Calculated properties

When ordered Sc₀.₅Al₀.₅N [#12] is calculated with SevenNet-l3i5 (machine-learned potential), the volume per atom is 10 Å³/atom.
We ran GGA-PBE on Cu1 Ga1 O4 Si1 [#9] (remark: without LO-TO splitting) and found that its highest Γ-point phonon frequency is 952 cm-1.
We ran PBEsol+U+D3 on AuAlO2 [R-3m] and found that its elastic constant C33 is 525.9 GPa, its elastic constant C44 is 13.89 GPa, its ν (Hill average) is 0.361, its longitudinal sound velocity vl (polycrystalline) is 5.346 km s⁻¹, its aggregate shear-wave velocity VS is 2.492 km s⁻¹ and its Debye temperature ΘD from the average sound velocity is 375.8 K.
When ordered Sn₂Ge₀.₅Si₀.₅O₄ [#156] is calculated with mBJ, the conduction-band effective mass is 0.60 m0.
We ran GW (G0W0 from PBEsol) on ordered Ga₀.₇₅Al₀.₂₅P [#25] and found that its calculated direct band gap is 2.173 eV.
When the lanthanum aluminum oxide LaAlO₃ [#74] is calculated with LDA, the calculated VBM–CBM gap is 3.6 eV. In experiments on LaAlO3 (R-3c), the band gap is 5.6 eV (single crystal, optical measurement).
When Bi2 K3 O9 Sb1 [#123] is calculated with r²SCAN (remark: doubtful), the mean density of states in a window of roughly ±0.4 eV centred on EF is 0.149 states/eV per atom.
When PbSnO2Se [I4mm] is calculated with SevenNet-l3i5 (machine-learned potential) (remark: doubtful: it relaxed to a cell whose proportions differ from the given one's by over 8%), the lowest optical phonon frequency at Γ (imaginary shown as negative) is -71.87 cm-1.
We ran PET-MAD-S 1.6 (machine-learned potential) on TaHf2C3 [P-3m1] and found that its formation energy is -1.0 eV per atom.
When WZ InAs is calculated with LAK, the calculated VBM–CBM gap is 0.3 eV. Experimentally, InAs (wurtzite, P63mc) has a band gap of 0.44 eV (nanostructure, 300 K, polarized photocurrent spectroscopy).
When intermetallic LaPdCdCu [#216] is calculated with GGA-PBEsol, the formation energy is -0.3 eV per atom.
When ordered ZnSe₀.₅Te₀.₅ [#160] is calculated with r²SCAN (remark: without LO-TO splitting), the highest Γ-point phonon frequency is 209 cm-1.
We ran GGA-PBEsol on Al3 As2 Sb1 [#119] (remark: doubtful) and found that its conduction-band effective mass is 0.33 m0.
We ran GGA-PBE on intermetallic HfMoTi [#62] (under an applied pressure of 10 GPa) and found that its mean density of states in a window of roughly ±0.4 eV centred on EF is 0.994 states/eV per atom.
When the lithium aluminum oxide LiAlO₂ [#194] (at the lattice parameters of LiGaO₂) is calculated with HSE, the calculated VBM–CBM gap is 5.2 eV.
We ran PET-OMat-S (machine-learned potential) on B2 Ge1 Ni2 Y1 [#139] and found that its lowest optical phonon frequency at Γ (imaginary shown as negative) is -93.23 cm-1.